Calculated properties

Task: estimate the r²SCAN result for Y3FeCrN5 (Imm2).
Answer: shear modulus 118 GPa and modulus of elasticity in tension 290 GPa

Q: What does r²SCAN+U give for wolframite-type iron(III) vanadate?
A: The ρ_calc is 4.76 g cm⁻³.
In experiments on FeVO4 (P-1), the density is 3650 kg/m³.

Task: estimate the HSEsol result for ZrCu2BaSe4 (Pma2, no. 28).
Answer: theoretical minimum direct energy gap 2.25 eV, ρ_calc 5.08 g cm⁻³ and E_hull (compound itself excluded from the hull) 73 meV per atom

Q: What does r²SCAN+U give for V6MnO7 (P-3m1, no. 164)?
A: The largest local moment is 3.47 μ_B, the magnetization is 0.00 T, the absolute spin polarisation at the Fermi level is 0.0 % and the min(E_non-FM) − EFM is -201 meV per magnetic atom.

Task: estimate the r²SCAN+rVV10 result for Pd2RbCsF6 (P6_3/mmc, no. 194).
Answer: ρ_calc 5.35 g cm⁻³, E_hull (compound itself excluded from the hull) 56 meV per atom and atomisation energy per atom 3.70 eV atom⁻¹

Q: What does r²SCAN give for Ni3B (Pnma)?
A: The ρ_calc is 8.48 g cm⁻³, the E_hull (compound itself excluded from the hull) is -13 meV per atom, the atomisation energy per atom is 5.28 eV atom⁻¹ and the density of states at the Fermi level is 0.65 per eV per atom.
Measurements on it find a density of 8.19 g/cm³ (X-ray).

Q: What does PBE give for ArC6 (Im-3m)?
A: The ρ_calc is 3.76 g cm⁻³ and the atomisation energy per atom is 5.49 eV atom⁻¹.

Task: estimate the PBE result for Cu10Ir5Os2Ta3 (P4/mmm, no. 123).
Answer: ρ_calc 15.28 g cm⁻³, E_hull (compound itself excluded from the hull) 56 meV per atom, atomisation energy per atom 5.87 eV atom⁻¹ and density of states at the Fermi level 0.44 per eV per atom

Q: What does r²SCAN+rVV10 give for K2SnTeO6 (P-31c)?
A: The cell volume per atom is 15 Å³ per atom.

Q: What does r²SCAN give for Ni3Fe3Ge2 (P-4m2, no. 115)?
A: The largest local moment is 2.99 μ_B, the magnetization is 1.14 T, the absolute spin polarisation at the Fermi level is 31 % and the min(E_non-FM) − EFM is 16.9 meV per magnetic atom.

Q: What does r²SCAN give for MgLiKTe2 (P3m1, no. 156)?
A: The total magnetic moment per atom is 0.0 μB/atom.

Q: What does r²SCAN+U give for V2LiF6 (R3, no. 146)?
A: The ρ_calc is 3.52 g cm⁻³ and the E_hull (compound itself excluded from the hull) is 39 meV per atom.

Q: What does r²SCAN+rVV10 give for CsGaI4 (I-4)?
A: The cell volume per atom is 43 Å³ per atom.

Task: estimate the r²SCAN result for sodium tetrachloroberyllate (Fddd, no. 70).
Answer: shear modulus 11 GPa and modulus of elasticity in tension 28 GPa

Task: estimate the r²SCAN+rVV10 result for BiKCs2Cl6 (P4_2/m, no. 84).
Answer: formation energy -2.0 eV atom⁻¹

Task: estimate the r²SCAN+U result for CrRb2F4 (I4/mmm, no. 139) (remark: the magnetic order is undecided).
Answer: largest local moment 3.14 μ_B, magnetization 0.37 T and min(E_non-FM) − EFM 0.0 meV per magnetic atom

Q: What does r²SCAN+rVV10 give for Mo3O8Cl2 (P1, no. 1)?
A: The cell volume per atom is 16 Å³ per atom.

Q: What does r²SCAN+rVV10 give for RbPaF6 (Cmme)?
A: The cell volume per atom is 17 Å³ per atom.
As measured, it has a volume of 17.73 Å³/atom (diffraction).

Q: What does r²SCAN give for W4VC4N (P3m1, no. 156)?
A: The formation energy is -0.3 eV atom⁻¹.

Q: What does r²SCAN give for Ru3MgY2 (R-3m, no. 166)?
A: The ρ_calc is 7.49 g cm⁻³, the E_hull (compound itself excluded from the hull) is 57 meV per atom, the atomisation energy per atom is 5.03 eV atom⁻¹ and the density of states at the Fermi level is 0.74 per eV per atom.

Task: estimate the r²SCAN result for WV2Si (Ama2, no. 40).
Answer: formation energy -0.4 eV atom⁻¹

Task: estimate the HSE06 result for Ga2SrTe4 (I422, no. 97).
Answer: theoretical electronic band gap 1.0 eV
Measurements on Ga2SrTe4 (I4/mcm) find a band gap of 0.93 eV (powder, 295 K, diffuse reflectance).

Q: What does PBE+U give for zinc-blende cobalt monoxide?
A: The cell volume per atom is 12 Å³ per atom.
In experiments on CoO (Fm-3m), the volume is 9.68 Å³/atom (diffraction).

Q: What does r²SCAN+U give for Sr2FeWO6 (P21/c)?
A: The ρ_calc is 6.69 g cm⁻³ and the E_hull (compound itself excluded from the hull) is -36 meV per atom.